Computed values

## Y4AsSb2Se (P2/m)
DFT-PBEsol results
V/N: 26.0 Å³/atom

## C4Cl4S3 (P-1)
optPBE-vdW results
V/N: 21.5 Å³/atom
measured: volume 21.18 Å³/atom (180 K, diffraction)

## TaWSSe3 (P-3m1), at a pressure of 8 GPa
vdW-DF2 results
V/N: 20.5 Å³/atom

## V2MoTe6 (C2/m), -0.75% strain applied along the [100] axis
HSE06+D3(BJ) results
V/N: 22.5 Å³/atom

## HfWTi2Si4 (Pmm2), at 6 GPa
DFT-HSE06 results
V/N: 14.8 Å³/atom

## Mo2TiVO8 (Cmmm)
DFT-PBEsol results
remark: not the ground state; doubtful
V/N: 10.4 Å³/atom

## Li6MoO6 (R-3)
B1WC results
V/N: 9.1 Å³/atom

## CuGe4 (P3_121)
DFT-HSE06 results
V/N: 18.0 Å³/atom

## ZrTiTa2N4 (Pmm2), -2% (001) biaxial strain
DFT-PBEsol results
V/N: 10.2 Å³/atom

## Fe3CoMnNi (P4mm), -0.8% (001) biaxial strain
MEAM (force field) results
V/N: 11.7 Å³/atom

## KH2PO3S (Cm), +2% (001) biaxial strain
vdW-DF results
V/N: 15.5 Å³/atom
measured: unstrained KH2PO3S (Cm): volume 14.40 Å³/atom (293 K, diffraction)

## SrAu2Ga2 (P4/nmm), at a pressure of 2 GPa
r2SCAN+SOC results
V/N: 20.7 Å³/atom

## MgZrPd2 (Cmmm), +3% (100) biaxial strain
PET-OMAD-S (machine-learned potential) results
remark: doubtful: it relaxed to a cell whose proportions differ from the given one's by over 8%
V/N: 17.5 Å³/atom

## β-tin monosulfide (Cmcm), +3% (001) biaxial strain
PET-OMAD-S (machine-learned potential) results
V/N: 23.9 Å³/atom
measured: unstrained SnS (Pnma): volume 24.31 Å³/atom (diffraction)

## FeAuAs4 (P2/m)
DFT-PBEsol results
V/N: 17.5 Å³/atom

## In4AlP4As (R3m), -2% (11-20) biaxial strain
DFT-PBEsol results
V/N: 24.3 Å³/atom

## In2Al4As5Sb (P3m1), at 2 GPa
DFT-r2SCAN results
V/N: 25.0 Å³/atom

## Mg4ZrNbFe2Rh8 (I4/mmm)
DFT-PBEsol results
V/N: 14.6 Å³/atom

## Rh3NiAl6 (Amm2)
r2SCAN+rVV10 results
V/N: 13.4 Å³/atom

## SrCaNi8Sn4 (I422), +2.4% (110) biaxial strain
DFT-PBEsol results
V/N: 16.6 Å³/atom

## InGa2 (I4/mmm), +1% (001) biaxial strain
BEEF-vdW results
remark: doubtful: the k-mesh, or the interpolation on it, may be too coarse
V/N: 23.1 Å³/atom

## Hg2SnSiAs4 (C2)
DFT-PBEsol results
V/N: 26.0 Å³/atom

## C14H20CuF12N2O2 (P2/c)
SevenNet-l3i5+D3(BJ) (machine-learned potential) results
V/N: 9.6 Å³/atom
measured: volume 10.31 Å³/atom (295 K, diffraction)

## In2ScAlO6 (C2/m)
WC results
V/N: 11.1 Å³/atom